Calculated properties

Formula; Space group; experiment; Functional; Result
selenium trioxide (SeO3); P6322, hexagonal; SeO3 (P-421c): volume 15.32 Å³/atom (diffraction); PET-OMat-S (machine-learned potential); volume 10 A^3/atom
CdNbPt2; P4/mmm; -; PET-OMAD-S (machine-learned potential); bulk modulus K 164 GPa